First-principles data

Q: What does PBEsol give for a substitutional Zr impurity at the Ti site (site 1 of 4) in Ti2SiGe [P2_1/m] (1 in 16)?
A: The lattice constant a is 5.046 Å, the lattice constant b is 3.643 Å, the lattice constant c is 13.49 Å, the mean distance from the doped site to its 7 nearest neighbours is 2.683 Å and the change in volume per atom is 1.285 %.

Q: What does r2SCAN give for PdCs2I2Br4 [I4/mmm]?
A: The lattice constant a is 8.567 Å, the lattice constant c is 9.017 Å, the density is 4.745 g/cm³, the mean distance to the nearest neighbour is 2.851 Å and the mean distance from Cs to its 8 nearest neighbours is 3.818 Å.
In the lab, PdCs2I2Br4 (I4/mmm) shows a = 8.49, c = 9.085 Å (diffraction).

Task: estimate the PBEsol result for a substitutional Al impurity at the Ni site in NiHfSi2 [Pmn2_1] (12.5% Al).
Answer: lattice constant a 3.944 Å, lattice constant b 5.535 Å, lattice constant c 5.130 Å, mean distance from the doped site to its 7 nearest neighbours 2.572 Å and change in volume per atom 1.522 %

Task: estimate the PBEsol result for Cd4SeTe3 [R3m].
Answer: lattice constant a 4.527 Å and lattice constant c 44.31 Å

Task: estimate the PBE result for Mn2ZnSe4 [I4_1/amd].
Answer: lattice constant a 7.557 Å and lattice constant c 10.69 Å

Q: What does PBEsol give for a substitutional As impurity at the Sn site (next to 2 Si and 2 Sn) in Si4GeSn3 [P2] (16.7% As)?
A: The lattice constant a is 5.812 Å, the lattice constant b is 5.817 Å, the lattice constant c is 5.845 Å, the mean distance from the doped site to its 4 nearest neighbours is 2.598 Å and the change in volume per atom is -2.335 %.

Task: estimate the rev-vdW-DF2 result for a substitutional Cl impurity at the Se site in MoWSeSTe2 [P3m1] (1 in 4).
Answer: lattice constant a 3.365 Å, lattice constant c 13.29 Å, mean distance from the doped site to its 3 nearest neighbours 2.508 Å and change in volume per atom -1.251 %

Task: estimate the rev-vdW-DF2 result for molybdenum dibromide dioxide [Cc].
Answer: lattice constant a 15.54 Å, lattice constant b 3.907 Å, lattice constant c 7.651 Å, density 4.243 g/cm³, mean distance to the nearest neighbour 2.039 Å and β of the conventional cell 104.1 °
In the lab, it shows a = 15.223, b = 3.906, c = 7.711 Å (295 K, on the paper's own axes).

Q: What does PBE give for Sc3GaN4 [R-3m]?
A: The lattice constant a is 3.170 Å and the lattice constant c is 30.59 Å.

Task: estimate the PBEsol result for L21 SnCo2Ti.
Answer: lattice constant a 6.004 Å, density 8.731 g/cm³, mean distance to the nearest neighbour 2.600 Å and shortest distance between two atoms 2.600 Å
As measured, it has a = 6.076 Å and a density of 8.49 g/cm³ (AlCu2Mn type, X-ray density).

Q: What does PBEsol give for Al4Cu [Immm]?
A: The lattice constant a is 2.767 Å, the lattice constant b is 3.874 Å and the lattice constant c is 14.04 Å.

Task: estimate the PBEsol result for substitutional Zn in nickel (1 in 27).
Answer: lattice constant a 3.471 Å, mean distance from the doped site to its 12 nearest neighbours 2.468 Å and change in volume per atom 0.703 %

Q: What does PBEsol give for a substitutional Al impurity at the Ir site in rutile-type iridium dioxide (1 in 8)?
A: The lattice constant a is 4.474 Å, the lattice constant c is 3.124 Å, the mean distance from the doped site to its 6 nearest neighbours is 1.916 Å and the change in volume per atom is -1.781 %.

Q: What does PBE give for a substitutional N impurity at the O site (next to 1 Ge and 2 Hf) in hafnium germanate [Cmmm] (3.12% N)?
A: The lattice constant a is 6.570 Å, the lattice constant b is 6.700 Å, the lattice constant c is 3.082 Å, the mean distance from the doped site to its 3 nearest neighbours is 2.048 Å and the change in volume per atom is 0.370 %.

Q: What does r2SCAN give for SnGeTe2 [Cm]?
A: The lattice constant a is 7.882 Å, the lattice constant b is 4.335 Å, the lattice constant c is 7.524 Å, the density is 6.092 g/cm³, the mean distance to the nearest neighbour is 2.880 Å and the β of the conventional cell is 108.7 °.

Q: What does PBEsol give for a substitutional Sr impurity at the K site in Bi2K [I4_1/amd] (under +3.6% of biaxial strain in the (001) plane, 6.25% Sr)?
A: The lattice constant a is 6.922 Å.

Q: What does PBE give for a substitutional Pt impurity at the Ni site in Ni3CoSi8 [Pm-3m] (1 in 6)?
A: The lattice constant a is 5.461 Å, the mean distance from the doped site to its 8 nearest neighbours is 2.461 Å and the change in volume per atom is 3.079 %.

Q: What does rev-vdW-DF2 give for SnPtSe4 [C2/m]?
A: The lattice constant a is 13.01 Å, the lattice constant b is 3.821 Å, the lattice constant c is 6.599 Å, the density is 7.306 g/cm³, the mean distance to the nearest neighbour is 2.574 Å and the β of the conventional cell is 119.2 °.

Q: What does r2SCAN give for a substitutional O impurity at the S site in PbTaS2 [P6_3/mmc] (6.25% O)?
A: The lattice constant a is 3.341 Å, the lattice constant c is 17.90 Å, the mean distance from the doped site to its 3 nearest neighbours is 2.091 Å and the change in volume per atom is -1.023 %.

Q: What does PBE+D3(BJ) give for Ga substituting for W (site 2 of 4) in W4Se5Te3 [P3m1] (1 in 12)?
A: The lattice constant a is 3.375 Å, the lattice constant c is 26.34 Å, the mean distance from the doped site to its 6 nearest neighbours is 2.740 Å and the change in volume per atom is 0.992 %.

Task: estimate the PBE result for a substitutional N impurity at the O site (site 3 of 3) in Sn3HfO8 [C2/m] (12.5% N).
Answer: lattice constant a 9.755 Å, lattice constant b 6.517 Å, lattice constant c 4.872 Å, mean distance from the doped site to its 3 nearest neighbours 2.137 Å and change in volume per atom 1.869 %

Task: estimate the LDA result for a substitutional Cu impurity at the Mg site (site 2 of 2) in Mg2GeSiO6 [R3] (1 in 8).
Answer: lattice constant a 4.820 Å, lattice constant c 13.50 Å, mean distance from the doped site to its 6 nearest neighbours 2.089 Å and change in volume per atom 0.068 %

Q: What does PBE give for ZrNa4CO6 [C2]?
A: The lattice constant a is 11.17 Å, the lattice constant b is 6.027 Å, the lattice constant c is 6.313 Å, the density is 2.721 g/cm³, the mean distance to the nearest neighbour is 1.832 Å and the β of the conventional cell is 123.2 °.

Q: What does r2SCAN give for a substitutional Ga impurity at the Sn site in SnGeSiN4 [P2_1/m] (1 in 4)?
A: The lattice constant a is 8.051 Å, the lattice constant b is 3.086 Å, the lattice constant c is 8.145 Å, the mean distance from the doped site to its 4 nearest neighbours is 1.920 Å and the change in volume per atom is -1.909 %.

Task: estimate the r2SCAN result for HgZnSe2 [R3m].
Answer: lattice constant a 4.175 Å and lattice constant c 20.69 Å

Task: estimate the PBEsol result for hexagonal close-packed iridium.
Answer: lattice constant a 2.722 Å and lattice constant c 4.412 Å

Q: What does PBEsol give for a slab cut parallel to the (001) plane of cadmium(II) oxide (about 12 Å thick)?
A: The lattice constant a is 3.314 Å, the mean distance to the nearest neighbour is 2.343 Å and the height between the outermost atoms is 9.447 Å.

Task: estimate the PBE+D3(BJ) result for W2Mo2S7Se [Cm].
Answer: lattice constant a 25.05 Å, lattice constant b 3.167 Å and lattice constant c 5.482 Å

Task: estimate the PBEsol result for GaInAsSb [P3m1].
Answer: lattice constant a 4.293 Å, lattice constant c 7.150 Å, density 5.547 g/cm³, mean distance to the nearest neighbour 2.609 Å and mean distance from Ga to its 4 nearest neighbours 2.594 Å

Q: What does PBE give for a substitutional W impurity at the Nb site in Nb2TaN3 [P-6m2] (1 in 8)?
A: The lattice constant a is 2.951 Å, the lattice constant c is 8.650 Å, the mean distance from the doped site to its 6 nearest neighbours is 2.207 Å and the change in volume per atom is -0.575 %.

Q: What does r2SCAN give for NbTaMgO6 [P-42_1m]?
A: The lattice constant a is 4.726 Å, the lattice constant c is 9.187 Å, the density is 6.379 g/cm³, the mean distance to the nearest neighbour is 1.989 Å and the shortest distance between two atoms is 1.971 Å.

Task: estimate the r²SCAN+D3(BJ) result for Mo2SeTe3 [P21/m].
Answer: lattice constant a 6.295 Å, lattice constant b 3.414 Å and lattice constant c 13.89 Å